DFT results

We ran r2SCAN meta-GGA on Co$_{7}$Ge$_{3}$Si (P3m1, trigonal) and found that its average DOS within approximately ±0.4 eV of the Fermi level is 0.782 states/eV per atom, its spin polarisation of the electronic states near the Fermi level is -43.63 % and its highest spin magnetic moment among all atomic sites is 1.845 μ_B.

When a neutral manganese antisite on the zirconium site (Mn$_\text{Zr}$) in ZrNbMn$_{4}$ (F$\bar{4}$3m, cubic) (supercell of 24 atoms) is calculated with PBEsol+DMFT, the largest lasting magnetic moment of any d shell in the paramagnetic regime is 3.383 μ_B and the largest equal-time local magnetic moment of any d shell is 3.588 μ_B.

We ran r²SCAN+rVV10 on P substituting for Ti in ilmenite NiTiO3 (R-3) (1 in 8) (remark: not the ground state) and found that its substitution energy is 5.34 eV.

When Pb$_{2}$Sn$_{2}$SeTe$_{2}$S (Pm, monoclinic) is calculated with r2SCAN meta-GGA, the energy at which optical absorption first reaches 10 per micrometre is 1.109 eV, the reflectance (589 nm) is 60.04 %, the n at 589 nm is 5.190, the extinction coefficient at 589 nm is 3.693, the n at 193 nm is 1.105 and the extinction coefficient at 193 nm is 1.558.

When Sc$_{3}$Pd$_{2}$Zn$_{3}$ (P$\bar{6}$2m, hexagonal) is calculated with MACE-MPA-0 (machine-learned potential), the lowest ω$_{opt}$(Γ) (< 0 if imaginary) is 63.07 cm-1.

We ran r2SCAN meta-GGA on LaY$_{2}$Ni$_{4}$Zn$_{2}$(010) (C2/m, monoclinic) (4.1 Å thick film) and found that its γ$_{surf}$ is 1.34 J m⁻².

We ran r2SCAN meta-GGA on FeTi$_{2}$Si$_{2}$ (C2/m, monoclinic) and found that its mean bond length at the Fe site for 4-fold coordination is 2.236 Å.

When RuIrO$_{4}$ (Cmmm, orthorhombic) is calculated with r2SCAN meta-GGA, the unit cell dimension a is 6.333 Å, the lattice parameter b is 6.341 Å and the cell length c is 3.137 Å.

When a neutral Rh vacancy in RhCo5Pt2 (I4/mmm) (32-atom cell, from the pure elements) is calculated with r²SCAN+rVV10 (remark: doubtful: it includes the strain energy of another functional's geometry), the defect formation energy is 1.86 eV.

We ran HSE06 hybrid DFT on Ga$_{6}$Al$_{2}$P$_{4}$Sb$_{3}$As (Cm, monoclinic) and found that its electron effective mass m* is 0.20 m_e.

We ran HSE06 hybrid DFT on Li3Ag2Cu (Amm2) and found that its average DOS within approximately ±0.4 eV of the Fermi level is 0.258 states/eV per atom.

We ran WC on K$_{2}$SCl$_{6}$ (Fm$\bar{3}$m, cubic) and found that its formation enthalpy is -1.07 eV per atom.

We ran r2SCAN meta-GGA on Sc$_{2}$InN(10$\bar{1}$0) (P6$_{3}$/mmc, hexagonal) (5.6 Å thick film) and found that its calculated E$_{gap}$ is 0.00 eV.

When a tin atom occupying a cobalt lattice site (Sn$_\text{Co}$) in Co$_{2}$FeAl (Fm$\bar{3}$m, cubic) (1 out of 16) is calculated with r2SCAN meta-GGA, the average DOS within approximately ±0.4 eV of the Fermi level is 0.331 states/eV per atom, the spin polarisation of the electronic states near the Fermi level is 3.51 %, the cell spin magnetic moment is 41.47 μ_B and the highest spin magnetic moment among all atomic sites is 3.029 μ_B.

We ran MS2 on Si substituting for Sn in A15 Nb3Sn (Pm-3n) (1 in 8) (remark: doubtful: it includes the strain energy of another functional's geometry) and found that its substitution energy is -0.13 eV.

When Ca$_{3}$ZnAl$_{3}$Ge$_{2}$ (P$\bar{6}$2m, hexagonal) is calculated with optB88-vdW, the average DOS within approximately ±0.2 eV of the Fermi level is 0.339 states/eV per atom.

We ran r²SCAN+D3(BJ) on an ultrathin sheet of Fe$_{2}$NiTe$_{2}$ (Ibam, orthorhombic) (layer number N = 1) and found that its formation enthalpy is 0.01 eV per atom.

We ran r2SCAN meta-GGA on FeCo$_{2}$Pt(110) (P4mm, tetragonal) (7.4 Å thick film) and found that its magnetic moment per atom is 1.80 Bohr magnetons per atom.

We ran HSE06 hybrid DFT on BaSr$_{3}$La$_{2}$O$_{6}$ (C2, monoclinic) and found that its calculated E$_{gap}$ is 0.00 eV.

We ran LAK on Pt substituting for W in scheelite SrWO4 (I41/a) (25% Pt) and found that its cell spin magnetic moment is 2 μ_B and its highest spin magnetic moment among all atomic sites is 0.625 μ_B.

We ran DFT (PBEsol) on CaZnSi$_{2}$N$_{4}$ (I$\bar{4}$, tetragonal) and found that its unit cell dimension a is 4.844 Å, its cell length c is 7.635 Å, its crystal density is 4.035 g cm⁻³, its average nearest-neighbor distance ⟨d$_{NN}$⟩ is 1.865 Å and its mean bond length at the Si site for 4-fold coordination is 1.753 Å.

When Y$_{3}$In$_{3}$Se$_{2}$S$_{4}$ (P1, triclinic) is calculated with vdW-DF3-opt2, the volume per atom is 26.4 Å³ per atom.

We ran r2SCAN meta-GGA on a gold atom occupying a cobalt lattice site (Au$_\text{Co}$) in Mn$_{2}$CoGe (F$\bar{4}$3m, cubic) (1 out of 8) (remark: doubtful: the cells may be in different spin or electronic states, so their differences needn't come from the stated change) and found that its unit cell dimension a is 5.964 Å, its average distance from the dopant site to its 8 nearest neighbors is 2.756 Å and its change in cell volume per atom is 0.831 %.

We ran r2SCAN meta-GGA on rock-salt SrS (Fm-3m) and found that its compression modulus is 52 GPa. As measured, SrS (Fm-3m) has a bulk modulus of 58 GPa (powder).